r2SCAN-L predicts that Ag₂FeSc₆ (space group Amm2) (+1.6% equibiaxial strain in (010)) has a volume of 20.9 Å³/atom. DFT (r2SCAN) predicts that MgAuBi (space group P63/mmc) has a volume of 22.9 Å³/atom. Experiment gives BaTiO3 (Pm-3m) at ambient pressure a volume of 12.86 Å³/atom (diffraction). DFT-PBEsol gives cubic BTO (space group Pm3̄m) (at a pressure of 12 GPa) a volume of 11.9 Å³/atom. In the lab, unstrained Mn2AlB2 (Cmmm) shows a volume of 9.35 Å³/atom (diffraction). hybrid DFT (HSE06) gives manganese aluminum boride MAB phase (+1.2% equibiaxial strain in (100)) a volume of 9.0 Å³/atom.